First-principles data

Within WC, barium trisulfide (C2/m, no. 12) (lattice fixed to that of BaSe3) is found to have a calculated band gap of 0.0 eV. When BaS3 (P-421m) is measured, the band gap is 2.51 eV (nanostructure, diffuse reflectance).
AsCuMn (P4/nmm, no. 129) (-3% biaxial strain in (001), no Poisson relaxation) was studied in HSE12 (remark: not the ground state; doubtful: it relaxed to a cell whose proportions differ from the given one's by over 8%), where its calculated band gap equals 0.0 eV.
Within r²SCAN, HgMn4SeTe4 (I-4, no. 82) (remark: not the ground state) is found to have a calculated band gap of 0.5 eV.
Within rVV10, bismuth selenobromide (P63mc, no. 186) (+0.75% (0001) biaxial strain) is found to have a calculated band gap of 1.1 eV. As measured, unstrained BiSeBr (Pnma) has an optical gap of 1.54 eV (light polarised E perpendicular to c).